Calculated properties

Measurements on Cd0.75Hg0.25Te (alloy, F-43m) find an optical gap of 1.15 eV (film, electrodeposited as x = 0.72, annealed at 300 C with Hg loss, optical absorption). Within HSEsol, HgCd₃Te₄ in I4̄2m is found to have a theoretical bandgap of 1.09 eV.
Within DD-r2SCANH with spin-orbit coupling, BiIn₂₄Al₇N₃₂ in P1 is found to have a theoretical bandgap of 1.25 eV.
Within HSE06, KTiTaO₅ in Pnma is found to have a theoretical bandgap of 4.77 eV.
Within HSE06, KPrTiO₄ in P4̄2₁m (remark: 4f levels left out) is found to have a theoretical bandgap of 4.20 eV.
K₂Se₃ in Cmc2₁ was studied in HSE06, where its theoretical bandgap equals 1.50 eV.
Mg₂Cd₂Te₃S in C2 was studied in HSE06, where its theoretical bandgap equals 2.32 eV.
Mg₂In₂Se₅ in P3̄m1 was studied in DD-r2SCANH with spin-orbit coupling, where its theoretical bandgap equals 1.76 eV.
CuSiAsTe in R3m (without spin polarization) was studied in HSE06+D3, where its theoretical bandgap equals 0.00 eV.
Zr₃SnO₈ in P2 was studied in HSE06, where its theoretical bandgap equals 5.23 eV.
CaV2O6 in C2/m was studied in HSEsol, where its theoretical bandgap equals 4.66 eV.
Within HSE06, Sr2(CN2)Cl2 in C2/m is found to have a theoretical bandgap of 5.54 eV.
Within HSE06+D3, LaSnO in P4/nmm is found to have a theoretical bandgap of 0.00 eV.
Within HSE06, InSn₂I₅ in I4/mcm is found to have a theoretical bandgap of 1.95 eV.
Within HSE06, Bi₁₂MnIn₃O₂₈ in P1 is found to have a theoretical bandgap of 0.98 eV.
anti-Ruddlesden–Popper Ca₄Bi₂O was studied in r²SCAN, where its theoretical bandgap equals 1.19 eV.
Within HSE06, Ca16BiAl23O52 in I-4 is found to have a theoretical bandgap of 3.88 eV.
Within HSE06, K₂ZnGeH(SH)S₃ in P1̄ is found to have a theoretical bandgap of 4.12 eV.
As measured, MgSe (zinc blende, F-43m) has a band gap of 4.05 eV (300 K). wurtzite MgSe in P6₃mc was studied in HSE06, where its theoretical bandgap equals 3.60 eV.
Within HSE06, Ag₈In₇HfTe₈Se₈ in C2 is found to have a theoretical bandgap of 0.00 eV.
SrGaAsO in P6₃mc was studied in r²SCAN, where its theoretical bandgap equals 1.78 eV.
Pr₂Ir₃Al₉ in Cmcm was studied in r²SCAN (remark: 4f levels left out), where its theoretical bandgap equals 0.00 eV.
Within DD-RSH-CAM, CaAl₂O₄ in P2₁/m is found to have a theoretical bandgap of 8.80 eV.
As measured, TiS3 (P21/m) has an optical gap of 1.0 eV (rounded literature value). TiS₃ in P2₁/m was studied in DD-RSH-CAM, where its theoretical bandgap equals 1.18 eV.
SnMo₅O₈ in P2₁/c was studied in r2SCAN+U, where its theoretical bandgap equals 0.82 eV.
Within DD-r2SCANH with spin-orbit coupling, La₂ZrO₅ in Pnma is found to have a theoretical bandgap of 6.08 eV.
Cu₂ZnIn₂S₅ in Cm was studied in DD-r2SCANH with spin-orbit coupling, where its theoretical bandgap equals 1.14 eV.
Within HSE06, MgS₂O₇ in P2₁2₁2₁ is found to have a theoretical bandgap of 7.69 eV.
Tb₂(CN₂)₃ in C2/m was studied in HSE06 (remark: 4f levels left out), where its theoretical bandgap equals 3.58 eV.
MgSnF₆ in R3̄ was studied in r²SCAN, where its theoretical bandgap equals 6.32 eV.
Experimentally, CdSnP2 (I-42d) has a band gap of 1.17 eV. chalcopyrite CdSnP₂ in I4̄2d was studied in DD-r2SCANH with spin-orbit coupling, where its theoretical bandgap equals 1.27 eV.
Li3LaBi2 in P-3m1 was studied in HSE06, where its theoretical bandgap equals 0.35 eV.
Within GW (G₀W₀@r2SCAN), Ge-I (start: r²SCAN) is found to have a theoretical bandgap of 0.71 eV.